Calculated properties

Crystal, Symmetry, Case, Theory, Result, experiment
F5 Li1 Si1, C2/c, neutral Si-site vacancy, r2SCAN+rVV10, vacancy-induced change in total magnetic moment 0.00 μB, -
PdSbSe, P213, -, r2SCAN+rVV10, V/N 21.4 Å³ per atom, volume 21.02 Å³/atom (diffraction)
L12 VAl3, -, -, DFT-r2SCAN, mass density 3.64 g/cm^3; decomposition energy (negative if stable) 125 meV/atom; E_coh 4.07 eV per atom; density of states at the Fermi energy 0.50 per eV per atom, VAl3 (I4/mmm): density 3.685 g/cm³ (X-ray)
intermetallic Fe7Ga3, R-3m, (0001) slab, DFT-r2SCAN, surface formation energy 1.51 J m⁻², -
half-Heusler ScPtSb, F-43m, temperature: 300, "Boltzmann equation in PET-MAD, on a structure that the potential relaxed and DFT didn't", "direction-averaged lattice thermal conductivity at 300 K from the phonon BTE with a machine-learning interatomic potential 12.64 W m-1 K-1; κL along the highest-κL direction (BTE, MLIP, 300 K) 12.64 W m-1 K-1; smallest principal value of the MLIP-based BTE lattice thermal conductivity tensor at 300 K 12.64 W m-1 K-1; κph anisotropy ratio (max/min, 300 K, MLFF + BTE) 1.00; mean phonon thermal conductivity κph at 300 K for isotopically pure material (Boltzmann transport, machine-learned force field) 12.71 W m-1 K-1; average phonon linewidth-to-frequency ratio at 300 K from the Boltzmann transport equation with a machine-learned interatomic potential 0.60 %", -
ordered Ga1.75Al0.25O3, P-1, (110) slab, DFT-r2SCAN, IP 7.25 eV, -
Cd8 Mg8 O1 Se12 Te3, C2, -, DD-RSH-CAM with spin-orbit coupling, calculated bandgap 2.41 eV, -
TaVNi, Amm2, "(010) surface, no spin", DFT-r2SCAN, workfunction 4.22 eV, -